DFT results

Calculations on SiAsTe3 in R-3 with r2SCAN+rVV10 yield an ab-plane hole mass of 0.47 mₑ and a c-axis hole effective mass of 0.62 mₑ.

Calculations on wolframite-type VInO4 in P2/c, monoclinic with r2SCAN yield an effective hole mass along a direction 7° from the a axis of 0.79 mₑ, a mh at 7° to the (001) plane normal of 2.6 mₑ and a hole effective mass along the b axis of 6.0 mₑ.

With r2SCAN, we obtain for AgPdO2 in P2/m a hole effective mass along the b axis of 0.88 mₑ, a hole effective mass at 9° from the a* axis of 1.4 mₑ and an effective mass of holes at 9° to the c-axis of 2.7 mₑ.

With r2SCAN+rVV10, we obtain for monoclinic C12H18O4 in Cc, monoclinic a mh at 17° to the (001) plane normal of 50 mₑ.

Calculations on orthorhombic CrLaOS2 in Pnma, orthorhombic with r2SCAN yield a hole effective mass along the b axis of 0.75 mₑ, a c-axis hole effective mass of 0.83 mₑ and an a-axis hole mass mh,a of 4.9 mₑ.

Calculations on trigonal Al2Rb2As2O7 in P-3m1, trigonal with r2SCAN yield an ab-plane hole mass of 7.2 mₑ and a c-axis hole effective mass of 11 mₑ.

Calculations on monoclinic BaCsP3 in C2/m, monoclinic with r2SCAN+rVV10 yield an effective mass of holes at 18° to the c-axis of 1.5 mₑ, a hole effective mass at 18° from the a* axis of 7.4 mₑ and a hole effective mass along the b axis of 14 mₑ.

Calculations on tetragonal AlPS4 in P-42c, tetragonal with r2SCAN+rVV10 yield an ab-plane hole mass of 2.1 mₑ and a c-axis hole effective mass of 1.1 mₑ.

Calculations on trigonal Pb2SrCs3F9 in P-3m1, trigonal with r2SCAN yield an ab-plane hole mass of 0.88 mₑ and a c-axis hole effective mass of 1.3 mₑ.

With r2SCAN, we obtain for trigonal ZnS in P3m1, trigonal an ab-plane hole mass of 1.1 mₑ and a c-axis hole effective mass of 2.2 mₑ. Measurements on ZnS (P63mc) find a hole mass of 0.49 m_e (in the basal plane, top). Measurements on ZnS (wurtzite, P63mc) find a hole mass of 1.4 m_e (along c).

Calculations on ZnCoTeO6 in P-31c with r2SCAN+U yield an ab-plane hole mass of 11 mₑ and a c-axis hole effective mass of 3.1 mₑ.

With r2SCAN+rVV10, we obtain for Tl2H2S in C2/m an effective mass of holes at 5° to the c-axis of 0.98 mₑ, a hole effective mass at 5° from the a* axis of 3.7 mₑ and a hole effective mass along the b axis of 3.9 mₑ.

Calculations on rhombohedral AlLi2NaF6 in R3, rhombohedral with r2SCAN yield an ab-plane hole mass of 39 mₑ and a c-axis hole effective mass of 21 mₑ.

With r2SCAN, we obtain for tetragonal Al2GeSe in I-42d, tetragonal an ab-plane hole mass of 0.49 mₑ and a c-axis hole effective mass of 0.76 mₑ.

Calculations on monoclinic Pu2Tl3NaSe6 in C2/m, monoclinic with r2SCAN+rVV10 yield a mh at 10° to the (001) plane normal of 0.92 mₑ, a hole effective mass along the b axis of 1.6 mₑ and an effective hole mass along a direction 10° from the a axis of 5.7 mₑ.

Calculations on rhombohedral KRbBr2 in R-3m, rhombohedral with r2SCAN+rVV10 yield an ab-plane hole mass of 3.1 mₑ and a c-axis hole effective mass of 3.1 mₑ.

With r2SCAN+rVV10, we obtain for orthorhombic Sn2Cs3Br3Cl4 in Immm, orthorhombic a hole effective mass along the b axis of 0.096 mₑ and an a-axis hole mass mh,a of 0.14 mₑ.

With r2SCAN+rVV10, we obtain for triclinic SeS2 in P1, triclinic a hole effective mass at 28° from the a* axis of 0.94 mₑ, an effective mass of holes at 30° to the c-axis of 2.1 mₑ and a hole effective mass at 20° from the b axis of 5.0 mₑ.

Calculations on rhombohedral MoCrF6 in R-3, rhombohedral with r2SCAN+U yield an ab-plane hole mass of 18 mₑ and a c-axis hole effective mass of 8.0 mₑ.

Calculations on triclinic Co4Y3Ca9O24 in P1, triclinic with r2SCAN+U yield an effective mass of holes in a direction inclined at 9° to [1−10] of 5.3 mₑ, an effective mass of holes in a direction inclined at 15° to [111] of 11 mₑ and an effective mass of holes in a direction inclined at 24° to [11−1] of 19 mₑ.

With r2SCAN, we obtain for monoclinic Pb2GeSe4O12 in P21/c, monoclinic a hole effective mass along the b axis of 2.2 mₑ, an effective hole mass along a direction 2° from the a axis of 2.5 mₑ and a mh at 2° to the (001) plane normal of 14 mₑ.

With r2SCAN+U, we obtain for orthorhombic VBaCsF6 in Imma, orthorhombic a c-axis hole effective mass of 29 mₑ, an a-axis hole mass mh,a of 45 mₑ and a hole effective mass along the b axis of 49 mₑ.

With r2SCAN, we obtain for orthorhombic TiRhLiO4 in Imma, orthorhombic a hole effective mass along the b axis of 1.3 mₑ, a c-axis hole effective mass of 1.9 mₑ and an a-axis hole mass mh,a of 3.9 mₑ.

With r2SCAN+rVV10, we obtain for Ba3LaInS6 in R-3c an ab-plane hole mass of 1.9 mₑ and a c-axis hole effective mass of 2.9 mₑ.